First-principles data

## MgZnNa4Si2Se8 [Amm2], at 1 GPa
PBEsol results
calculated smallest direct gap: 1.141 eV

## CH7P7O4 [Pc], +2% biaxial strain in the (100) plane, other dimensions held
HISS results
calculated smallest direct gap: 2.500 eV
hole mass (harmonic mean over directions): 1.563 m_e

## ZnCd2S2Se [P3m1]
AM05 results
calculated smallest direct gap: 0.717 eV

## C34H26 [P-1], 1 GPa
TM results
calculated smallest direct gap: 1.884 eV

## Sn2HfSe3S3 [R3]
HSE06+D3(BJ) results
calculated smallest direct gap: 1.569 eV

## GeSi5 [C222], biaxial ε∥ = +1.5%, (001) plane
HSE06 results
calculated smallest direct gap: 1.007 eV
hole mass (harmonic mean over directions): 0.208 m_e
energy relative to the unstrained cell: 4.900 meV/atom
mean in-plane stress, positive in tension: 2.573 GPa

## CFN [Pmmn]
r2SCAN-L results
calculated smallest direct gap: 5.652 eV

## VInO4 [Cmcm]
HSE06 results
calculated smallest direct gap: 4.839 eV

## B4SbAsP2 [Pm]
M06-2X results
calculated smallest direct gap: 3.472 eV

## SnCs2F4I2 [I4/mmm]
HSE06 results
calculated smallest direct gap: 4.138 eV

## CuAg2PO4 [P1], -1.6% strain applied along the [001] axis
ωB97X results
calculated smallest direct gap: 7.154 eV

## Ti2ZrBaO7 [C2]
DSH results
calculated smallest direct gap: 6.963 eV

## monoclinic ZrO2 [P21/c], +4.5% shear strain between [100] and [010]
HLE17 results
calculated smallest direct gap: 4.080 eV
expt.: unstrained ZrO2 (monoclinic, P21/c): smallest direct gap = 5.3 eV (electron energy loss spectroscopy)

## NaNCO [R3m], at 8 GPa
GLLB-SC results
calculated smallest direct gap: 8.167 eV

## RuO4 [I-42m]
HSE06+D3 results
calculated smallest direct gap: 4.013 eV
shear modulus (Hill average): 5.70 GPa
Young's modulus (Hill average): 14.09 GPa
elastic constant C11: 18.72 GPa
elastic constant C12: 0.61 GPa
elastic constant C13: 6.40 GPa

## Cd2CaP2 [P-3m1]
PBE0@PBE results
calculated smallest direct gap: 2.338 eV
expt.: band gap = 1.58 eV (powder, photoluminescence)